First-principles data

TaMo6 [R-3] / r²SCAN+SOC / computed band gap: 0.00 eV
RhSb(001) [Pnma, No. 62], 9.5 Å slab / vdW-DF3-opt1 / computed band gap: 0.00 eV
NbSe2I2 [C2/m, No. 12] / HSE12 / computed band gap: 2.11 eV
Pb2SeTe(101) [P4/nmm, No. 129], 8.4 Å slab / HSE12 / computed band gap: 1.18 eV; vs experimental value: bulk PbSe0.5Te0.5 (alloy, Fm-3m): band gap = 0.3 eV (300 K, optical gap)
Cs2LiSb [Cmcm, No. 63] / HISS / computed band gap: 1.66 eV
Pb2CN2BrCl [Cm, No. 8] / GLLB-SC / computed band gap: 4.14 eV
Au2Ag7Ga2(110) [C2/m, No. 12], 9.3 Å slab / HSE06 / computed band gap: 0.00 eV
SrMg2Bi2 [C2/m], (100) surface, 9.8 Å film / HISS / computed band gap: 0.00 eV
Co2NiB [I-4, No. 82] / HSE06 / computed band gap: 0.00 eV
Zn2CdHgTe2Se2 [C2, No. 5] / PBEsol / computed band gap: 0.38 eV
Mn2Fe2NiPd2 [I4mm] / HSE06 / computed band gap: 0.00 eV
Ta2WCu, (110) thin film, ~9 Å thick, outermost Cu replaced by Rh / PBEsol / computed band gap: 0.00 eV
In2GeS5 [P1, No. 1] / HSE06 / computed band gap: 2.75 eV
KBaSb [F-43m], (110) surface, 11.5 Å film / PBEsol / computed band gap: 0.85 eV
digallium pentatelluride [Cmc21, No. 36] / rev-vdW-DF2 / computed band gap: 0.71 eV; vs experimental value: Ga2Te5 (I4/m): smallest direct gap = 1.36 eV (film, optical absorption corrected for scattering)
cesium hexafluoroaurate [R-3, No. 148] / PBEsol / computed band gap: 2.44 eV